Simulation summary

compound & symmetry & case & functional & remark & result & measured \\
\hline
GeSnSTe & P4/mmm & at 8 GPa & vdW-DF-C09 & - & volume 23 Å³ per atom & - \\
MgPbSSe & R3m & -1.6% isotropic strain within the (11-20) plane & DFT-PBE & - & mean electron mass 0.28 electron masses & - \\
W3MoO12 & I4mm & +1.5% biaxial strain in the (100) plane, other dimensions held & DFT-PBE & doubtful: the gap is so narrow that the bands may be inverted & mean electron mass 0.23 electron masses & - \\
MnCoNi6 & P4/mmm & - & DFT-PBE & - & density of states within about 0.2 eV of the Fermi level 1.140 states/eV per atom; spin polarisation near the Fermi level -64.68 %; shear modulus (Hill average) 96.04 GPa; Young's modulus (Hill average) 246.1 GPa; elastic constant C11 266.2 GPa; elastic constant C12 146.8 GPa & - \\
Al3PAs2 & I-4m2 & - & MACE-MPA-0 (machine-learned potential) & - & lowest optical phonon at the zone centre (negative if imaginary) 100.6 cm⁻¹ & - \\
IrRu3Si4 & Pm & keeping the IrNi3Si4 lattice & DFT-PBEsol & - & calculated band gap 0.0 eV & - \\
Hg2CdSTe2 & Imm2 & - & DFT-PBEsol & - & bulk modulus 47 GPa & - \\
LaSc3O6 & P3m1 & keeping the LaY3O6 lattice & DFT-PBE & - & mean electron mass 1.10 electron masses & - \\
Nb5P6 & P63/mcm & - & PET-OMat-S (machine-learned potential) & without LO-TO splitting & top optical phonon 396 cm⁻¹ & - \\
C & Ia-3 & - & DFT-PBE & - & calculated smallest direct gap 2.467 eV & C (diamond): smallest direct gap 7.3 eV (E0' transition) \\
TaVCSn & Pmm2 & - & DFT-PBE & doubtful & mean Fermi velocity 2.935 10⁵ m/s & - \\
SiGe & P63mc & (0001) biaxial strain, ε∥ = -4.5%, ε⊥ = 0 & DFT (LDA) & doubtful: differences from other cells or methods may come from unequal k-meshes, smearings or other settings; without LO-TO splitting & top optical phonon 546 cm⁻¹ & Si0.5Ge0.5 (diamond-type random alloy, Fd-3m): highest zone-centre phonon 490 cm⁻¹ (film, 300 K, Raman scattering) \\